Crystal & Space group & Case & Theory & Result & lab value \\
\hline
Bi3SbSeTe5 & #6 & under biaxial strain of +1% in the (001) plane & HSE06+D3 & unit cell dimension a 7.532 Å; unit cell dimension b 4.350 Å; length of lattice vector c 10.47 Å; ρ 7.309 g/cm³; average nearest-neighbor distance ⟨dNN⟩ 3.017 Å; smallest first-neighbour distance of antimony 2.936 Å & - \\
Sn5AuCo4 & #123 & - & PBEsol & unit cell dimension a 3.095 Å; length of lattice vector c 16.99 Å; ρ 10.47 g/cm³; average nearest-neighbor distance ⟨dNN⟩ 2.721 Å & - \\
La2AlLuO6 & Pm & +2% uniaxial strain along [001] & PBEsol & unit cell dimension a 5.818 Å; unit cell dimension b 3.827 Å; length of lattice vector c 7.872 Å; ρ 5.841 g/cm³; average nearest-neighbor distance ⟨dNN⟩ 2.021 Å; smallest first-neighbour distance of oxygen 1.770 Å & - \\
AlAu2Pd3 & #65 & under biaxial strain of -3% in the (001) plane & r²SCAN & unit cell dimension a 4.045 Å; unit cell dimension b 12.11 Å; length of lattice vector c 7.530 Å; ρ 13.33 g/cm³; average nearest-neighbor distance ⟨dNN⟩ 2.683 Å; smallest first-neighbour distance of palladium 2.630 Å & - \\
Mn2CrHf3Si6 & #71 & - & PBE & unit cell dimension a 5.098 Å; unit cell dimension b 7.921 Å; length of lattice vector c 17.18 Å & - \\
MgScPt2Ga2 & P-3m1 & - & r²SCAN & unit cell dimension a 4.366 Å; length of lattice vector c 6.059 Å; ρ 9.944 g/cm³; average nearest-neighbor distance ⟨dNN⟩ 2.656 Å & - \\
In5AlP5Sb & P3m1 & +2% uniaxial strain along [1-100] & r²SCAN & unit cell dimension a 4.248 Å; length of lattice vector c 20.61 Å; ρ 4.587 g/cm³; average nearest-neighbor distance ⟨dNN⟩ 2.533 Å; smallest first-neighbour distance of phosphorus 2.357 Å; first-shell P bond distance (max.) 2.586 Å & - \\
K2Na2PoTe & P4/nmm & - & PBEsol & unit cell dimension a 5.034 Å; length of lattice vector c 16.71 Å; ρ 3.613 g/cm³; average nearest-neighbor distance ⟨dNN⟩ 3.282 Å & - \\
Co3PdNi4 & C2/m & +2% biaxial strain in the (100) plane & PBEsol & unit cell dimension a 7.825 Å; unit cell dimension b 3.569 Å; length of lattice vector c 7.166 Å; ρ 9.647 g/cm³; average nearest-neighbor distance ⟨dNN⟩ 2.430 Å; smallest first-neighbour distance of palladium 2.520 Å & - \\
CdSnO2 & Pmn21 & +1.5% uniaxial strain along [010] & r2SCAN+rVV10 & unit cell dimension a 3.262 Å; unit cell dimension b 11.46 Å; length of lattice vector c 3.341 Å; ρ 6.994 g/cm³; average nearest-neighbor distance ⟨dNN⟩ 2.246 Å; smallest first-neighbour distance of tin 2.163 Å & - \\
Zn2STe & #122 & - & PBEsol & unit cell dimension a 5.715 Å; length of lattice vector c 11.37 Å; ρ 5.193 g/cm³; average nearest-neighbor distance ⟨dNN⟩ 2.411 Å & - \\
Ge3Si3N8 & #174 & - & r²SCAN & unit cell dimension a 7.823 Å; length of lattice vector c 2.991 Å; ρ 4.338 g/cm³; average nearest-neighbor distance ⟨dNN⟩ 1.761 Å & - \\
In4Ga3As4Sb3 & #160 & under biaxial strain of -2% in the (0001) plane & r²SCAN & unit cell dimension a 4.244 Å; length of lattice vector c 74.92 Å; ρ 5.684 g/cm³; average nearest-neighbor distance ⟨dNN⟩ 2.547 Å; smallest first-neighbour distance of indium 2.618 Å; first-shell In bond distance (max.) 2.831 Å & - \\
GaHgSe2 & #140 & 8 GPa & r²SCAN & unit cell dimension a 7.386 Å; length of lattice vector c 6.148 Å; ρ 8.482 g/cm³; average nearest-neighbor distance ⟨dNN⟩ 2.571 Å; smallest first-neighbour distance of mercury 3.074 Å; first-shell Hg bond distance (max.) 3.125 Å & - \\
Ga4InPAs4 & #160 & - & r²SCAN & unit cell dimension a 4.035 Å; length of lattice vector c 49.64 Å; ρ 5.154 g/cm³; average nearest-neighbor distance ⟨dNN⟩ 2.443 Å & - \\
NiZrGe & #62 & - & r²SCAN & unit cell dimension a 6.560 Å; unit cell dimension b 3.878 Å; length of lattice vector c 7.330 Å; ρ 7.927 g/cm³; average nearest-neighbor distance ⟨dNN⟩ 2.520 Å; smallest first-neighbour distance of zirconium 2.751 Å & a = 6.553, b = 3.883, c = 7.36 Å (quoted from experiment, on the paper's own axes) \\